DFT results

Bi$_{3}$Li$_{2}$NaS$_{6}$ [C2/m], (010) plane strained biaxially by -1.5% by DFT-r2SCAN → static relative permittivity 132.1
Mg2CdBeS4 [Cm] by DFT-PBEsol → static relative permittivity 8.2
Ba$_{2}$ZnWO$_{6}$ (barium zinc tungstate) [Fm$\bar{3}$m], -1.2% [110] uniaxial strain by DFT-PBEsol → static relative permittivity 30.4; vs experiment: unstrained Ba2ZnWO6 (Fm-3m): static permittivity 28.1 (ceramic, at 8 GHz, sintered at 1340 C)
NaYO$_{2}$ (sodium yttrium oxide) [R$\bar{3}$m] by DFT-PBE → static relative permittivity 15.5
HfSiO4 [P-421m] by DFT-PBE → static relative permittivity 35.7; vs experiment: HfSiO4 (amorphous): static permittivity 15
4H-silicon carbide, (0001) plane strained biaxially by -3% by DFT-PBEsol → static relative permittivity 10.4; vs experiment: unstrained SiC (4H, P63mc): static permittivity 10 (300 K)
AlGaZnSe$_{4}$ [I$\bar{4}$], at 1 GPa by DFT-PBEsol → static relative permittivity 10.1
TiZrSr$_{2}$O$_{6}$ [Amm2] by DFT-PBEsol (remark: doubtful) → static relative permittivity 73.6
cubic double perovskite strontium gallium tantalate, (110) plane strained biaxially by +1% by DFT-PBEsol → static relative permittivity 39.1; vs experiment: unstrained Sr2GaTaO6 (complex perovskite): static permittivity 27 (at microwave frequency)
elpasolite Cs2LiYCl6 [Fm-3m], -2.4% uniaxial strain along [001] by DFT-PBE → static relative permittivity 18.8
InRbS$_{2}$ [I4/mcm] by DFT-PBEsol → static relative permittivity 8.5
LaScSb2O6 [R3m] by DFT-PBE → static relative permittivity 10.8
antifluorite Rb2S [Fm-3m] by PBE+D3(BJ) → static relative permittivity 6.1
Mg$_{2}$SrAs$_{2}$ [P$\bar{3}$m1] by DFT-PBE → static relative permittivity 15.5
chalcopyrite magnesium silicon phosphide [I$\bar{4}$2d], +0.8% [001] uniaxial strain by DFT-PBEsol (remark: doubtful) → static relative permittivity 11.3
CdAs2O6 [P-31m], +3% biaxial strain in the (0001) plane by DFT-PBEsol → static relative permittivity 12.6
rock-salt ZnO [Fm-3m], +0.8% biaxial strain in the (001) plane by DFT-PBEsol → static relative permittivity 28.0; vs experiment: unstrained ZnO (P63mc): static permittivity 8.84
rock-salt YbSe [Fm-3m], +2% biaxial strain in the (001) plane by DFT-PBEsol → static relative permittivity 12.8
tetragonal PTO [P4mm] by DFT-PBE → static relative permittivity 32.9; vs experiment: static permittivity 190 (perovskite, practical ceramic, possibly modified)
sinoite (disilicon dinitride oxide), at 15 GPa by DFT-PBE → static relative permittivity 6.3; vs experiment: Si2N2O (orthorhombic, Cmc21) at ambient pressure: static permittivity 6.1 (ceramic, sintered with Li2O additive)
GaInS$_{2}$ [R3m] by PBE+D3(BJ) (remark: doubtful) → static relative permittivity 9.6
Cd$_{2}$SSe [Pmn2$_{1}$] by DFT-r2SCAN (remark: doubtful) → static relative permittivity 9.4
W$_{3}$S$_{5}$Se [Cm], (001) plane strained biaxially by +2% by PBE+D3(BJ) (remark: doubtful) → static relative permittivity 12.5
wurtzite MgTe [P63mc], +1.6% uniaxial strain along [0001] by DFT-PBE → static relative permittivity 8.1; vs experiment: unstrained MgTe (β, wurtzite, P63mc): static permittivity 6.1
ScIn$_{3}$N$_{4}$ [P$\bar{4}$3m] by DFT-PBE (remark: doubtful) → static relative permittivity 13.3
GeSiS$_{2}$Se$_{2}$ [C2], +0.5% [001] uniaxial strain by DFT (LDA) → static relative permittivity 10.0
cubic cesium silver antimony chloride, (110) in-plane biaxial strain of +2%, no out-of-plane cell relaxation by DFT-PBEsol → static relative permittivity 15.5
NaKF$_{2}$ [R$\bar{3}$m], [11$\bar{2}$0], [0001] shear strain component = +2.25% by DFT-PBEsol → static relative permittivity 6.0
Al$_{2}$PAs [P3m1], uniaxial ε_[0001] = -2.4%, ε$_{⊥}$ = 0 by DFT-PBEsol → static relative permittivity 11.0
TiO$_{2}$ (titania) [Pbcn], fixed GeO$_{2}$ cell by DFT-PBEsol → static relative permittivity 44.0; vs experiment: unstrained TiO2 (tetragonal): static permittivity 100 (at 1 MHz)
InSc$_{2}$YN$_{4}$ [I$\bar{4}$m2], (001) plane strained biaxially by +1.5% by DFT-r2SCAN (remark: doubtful) → static relative permittivity 117.8
2H-cuprous aluminate, (0001) in-plane biaxial strain of +2.4%, no out-of-plane cell relaxation by PBEsol+D3(BJ) → static relative permittivity 9.7; vs experiment: unstrained CuAlO2 (R-3m): static permittivity 9.3 (single crystal, in the basal plane, infrared reflectance and fringe fit)